First-principles data

DFT-LDA gives Mn2PtPd (Pmmm) (uniaxially strained by +3.6% along [100]) a net spin moment of 0.00 Bohr magnetons per atom.
r2SCAN meta-GGA predicts that TaNb3V4O20 (Pm) has a net spin moment of 0.00 Bohr magnetons per atom.
DFT (PBE) gives CdMn3Te4 (P-3m1) (at 3 GPa) a net spin moment of 0.60 Bohr magnetons per atom.
DFT (PBEsol) gives FeCo3 (P4/mmm) a net spin moment of 1.81 Bohr magnetons per atom.
r2SCAN meta-GGA predicts that K2NaV3O9 (Pm) has a net spin moment of 0.00 Bohr magnetons per atom.
AM05 gives iron monoantimonide (P63/mmc) a net spin moment of 0.64 Bohr magnetons per atom.
DFT (PBE) predicts that Cr3Ga9C5 (Amm2) has a net spin moment of 0.13 Bohr magnetons per atom.
r2SCAN meta-GGA gives TiCo6Ge3Si3 (P-6m2) (at 6 GPa) a net spin moment of 0.08 Bohr magnetons per atom.
PBE+U gives K2NiF4-type potassium tetrafluoromanganate(II) a net spin moment of 0.00 Bohr magnetons per atom.
vdW-DF-cx gives RuCo5Ni (Cm) (+2.4% uniaxial strain along [010]) a net spin moment of 1.17 Bohr magnetons per atom.
DFT-LDA gives CsCl-type iron monoaluminide (at 5 GPa) a net spin moment of 0.34 Bohr magnetons per atom.
DFT (PBE) gives FeCoNi (I4mm) (+2% biaxial strain in the (100) plane, other dimensions held) a net spin moment of 1.68 Bohr magnetons per atom. In experiments on unstrained Fe0.333Co0.333Ni0.333 (alloy, Fm-3m), the saturation moment per atom is 1.702 μB (5 K, SQUID magnetometry).
DFT (PBEsol) predicts that Ba3TaTi2O9 (P4/mmm) has a net spin moment of 0.02 Bohr magnetons per atom.
TPSS gives Ca2HfRuO6 (C2/m) a net spin moment of 0.20 Bohr magnetons per atom.
PBE+D3(BJ) predicts that chromium(II) fluoride (P21/c) (+2.4% equibiaxial strain in (100)) has a net spin moment of 1.33 Bohr magnetons per atom.
vdW-DF-C09 predicts that Mo2Fe (Fmmm) (+3% uniaxial strain along [001], other dimensions held) has a net spin moment of 0.72 Bohr magnetons per atom.
DFT (PBE) gives NiAs-type manganese antimonide (P63/mmc) (-2% equibiaxial strain in (0001)) a net spin moment of 1.54 Bohr magnetons per atom. Experiment gives unstrained MnSb (P63/mmc) a saturation moment per atom of 1.75 μB.
DFT (PBE) gives BaSrRu2O6 (P4/mmm) (uniaxially strained by -1% along [110]) a net spin moment of 0.38 Bohr magnetons per atom.
RPBE predicts that TiCo (Pm-3m) (remark: doubtful) has a net spin moment of 0.44 Bohr magnetons per atom.
HSEsol gives NiIn2S4 (Fd-3m) a net spin moment of 0.29 Bohr magnetons per atom.
LAK predicts that Fe2CoCu (P2/m) (+2.4% equibiaxial strain in (001)) has a net spin moment of 1.91 Bohr magnetons per atom.
TPSS predicts that Fe3Au3O8 (R32) (-3% equibiaxial strain in (0001)) has a net spin moment of 0.55 Bohr magnetons per atom.
BLYP+U gives SbFeO2F2 (C2/c) a net spin moment of 0.00 Bohr magnetons per atom.
RPBE gives manganese selenide (P63mc) (remark: not the ground state) a net spin moment of 2.50 Bohr magnetons per atom.
r2SCAN meta-GGA gives TaVO4 (Cmmm) (+1.6% equibiaxial strain in (001)) a net spin moment of 0.33 Bohr magnetons per atom.
mBJ gives MgMn2Se3 (Cmcm) (+3% equibiaxial strain in (001)) a net spin moment of 0.00 Bohr magnetons per atom.
LAK gives Mg4OsN4 (P-43m) (remark: doubtful) a net spin moment of 0.13 Bohr magnetons per atom.
HSE06 hybrid DFT gives HfTi2TaO8 (Pm) a net spin moment of 0.08 Bohr magnetons per atom.
LDA+U gives MnPbF6 (P4/mmm) (at the lattice parameters of HgPbF6) a net spin moment of 0.47 Bohr magnetons per atom.
DFT (PBEsol) gives layered perovskite Sr2VO4 (+0.75% equibiaxial strain in (110)) a net spin moment of 0.12 Bohr magnetons per atom.
PBE+U gives AgMnBO3 (C2/c) a net spin moment of 0.00 Bohr magnetons per atom.
DFT (PBE) predicts that LiCaNi2Ga2 (Cmcm) has a net spin moment of 0.00 Bohr magnetons per atom.